DFT results

Compound; Space group; System; Functional; Remark; Highest optical phonon frequency at Γ [1/cm]; lab value
NiAs-type nickel monotelluride; -; uniaxial strain ε = -3% along [0001]; DFT (LDA); without LO-TO splitting; 250; -
SrMgOS; #160; -; MACE-MPA-0 (machine-learned potential); without LO-TO splitting; 352; -
Pt2GaSb; Pmn21; -; SevenNet-0 (machine-learned potential); without LO-TO splitting; 185; -
FePtNi₆; #225; -; DFT-PBEsol; without LO-TO splitting; 300; -
Ga₅ScN₆; #146; -; GFN1-xTB (tight binding); without LO-TO splitting; 522; -
Ag₂Cu₃NiSn₂; #6; -; MACE-MPA-0 (machine-learned potential); without LO-TO splitting; 176; -
HP3-silicon(IV) sulfide; -; -; SevenNet-l3i5 (machine-learned potential); without LO-TO splitting; 504; SiS2 (bulk chain structure of edge-sharing tetrahedra, Ibam): highest zone-centre phonon = 630 cm⁻¹ (Raman)
SnSi3; P-4m2; -1% biaxial strain in the (110) plane; DFT-PBEsol; without LO-TO splitting; 460; -